Computed values

Crystal; Space group; System; observed; Theory; Remark; net magnetization [μ_B/atom]
Ba3RuMnO7; I4mm; -; -; PBE+U; -; 0.53
orthorhombic ordered Na0.5Li0.5CrF4; Immm; +0.8% isotropic strain within the (100) plane; -; revPBE; -; 0.50
orthorhombic O4VW; Cmmm; [010] axis strained uniaxially by +0.5%; -; DFT-PBE; -; 0.35
tetragonal Li3Mn; P4/mmm; -; -; DFT-PBE; -; 0.00
orthorhombic Fe2O5Sr3; Immm; -; -; DFT-PBEsol; -; 0.50
trigonal MnO6SnSr2; P-3m1; -; -; rVV10+U; not the ground state; 0.30
L10 FeNi; P4/mmm; +2.4% isotropic strain within the (001) plane; unstrained Fe0.5Ni0.5 (alloy, Fm-3m): saturation moment per atom = 1.65 μB (magnetisation); DFT-PBEsol; -; 1.64
rhombohedral C5Cr4Nb; R-3m; -; -; rev-vdW-DF2; -; 0.46